{"compound": "ScAl3N4", "space_group": "Cm", "method": "evGW0 from r²SCAN", "smallest direct gap from eigenvalue self-consistent GW0 [eV]": 5.77}
{"compound": "Al5As3S3", "space_group": "Cm", "method": "evGW0 from r²SCAN", "smallest direct gap from eigenvalue self-consistent GW0 [eV]": 3.05}
{"compound": "orthorhombic Ga2AlN3", "space_group": "No. 44", "method": "evGW0 from r²SCAN", "smallest direct gap from eigenvalue self-consistent GW0 [eV]": 4.37, "experimental value": "Ga2AlN3 (alloy, P63mc): band gap = 4.09 eV (film, photoluminescence peak)"}
{"compound": "rhombohedral HgCd4S5", "space_group": "No. 160", "method": "evGW0 from r²SCAN", "smallest direct gap from eigenvalue self-consistent GW0 [eV]": 1.73}
{"compound": "orthorhombic SrY2S4", "space_group": "No. 62", "method": "evGW0 from r²SCAN", "smallest direct gap from eigenvalue self-consistent GW0 [eV]": 3.58, "experimental value": "band gap = 3.1 eV (orthorhombic)"}
{"compound": "Ruddlesden–Popper Ba3Sn2O7", "method": "evGW0 from r²SCAN", "smallest direct gap from eigenvalue self-consistent GW0 [eV]": 4.64}
{"compound": "tetragonal In2TeS4", "space_group": "No. 87", "method": "evGW0 from r²SCAN", "smallest direct gap from eigenvalue self-consistent GW0 [eV]": 3.05}
{"compound": "zinc-blende ZnSe", "space_group": "F-43m", "method": "evGW0 from r²SCAN", "smallest direct gap from eigenvalue self-consistent GW0 [eV]": 2.93, "experimental value": "band gap = 2.67 eV (300 K, direct)"}
{"compound": "CaZn2As2", "space_group": "P-3m1", "method": "evGW0 from r²SCAN", "smallest direct gap from eigenvalue self-consistent GW0 [eV]": 1.55}
{"compound": "tetragonal MgGa2SnN4", "space_group": "No. 121", "method": "evGW0 from r²SCAN", "smallest direct gap from eigenvalue self-consistent GW0 [eV]": 2.75}
{"compound": "tetragonal Hg2SnSiP4", "space_group": "No. 82", "method": "evGW0 from r²SCAN", "smallest direct gap from eigenvalue self-consistent GW0 [eV]": 1.21}
{"compound": "chalcopyrite zinc silicon diarsenide", "space_group": "No. 122", "method": "evGW0 from r²SCAN", "smallest direct gap from eigenvalue self-consistent GW0 [eV]": 1.96, "experimental value": "smallest direct gap = 2.13 eV (chalcopyrite, 298 K)"}
{"compound": "zinc blende magnesium selenide", "method": "evGW0 from r²SCAN", "smallest direct gap from eigenvalue self-consistent GW0 [eV]": 4.78, "experimental value": "band gap = 4.05 eV (zinc blende, 300 K)"}
{"compound": "MgInGaS4", "space_group": "I-4", "method": "evGW0 from r²SCAN", "smallest direct gap from eigenvalue self-consistent GW0 [eV]": 4.08}
{"compound": "tetragonal MgAl2GeN4", "space_group": "No. 121", "method": "evGW0 from r²SCAN", "smallest direct gap from eigenvalue self-consistent GW0 [eV]": 5.52}
{"compound": "tetragonal Sr2CaMoO6", "space_group": "No. 87", "method": "evGW0 from r²SCAN", "smallest direct gap from eigenvalue self-consistent GW0 [eV]": 4.53, "experimental value": "Sr2CaMoO6 (P21/c): optical gap = 2.7 eV (at room temperature, from the onset of optical absorption)"}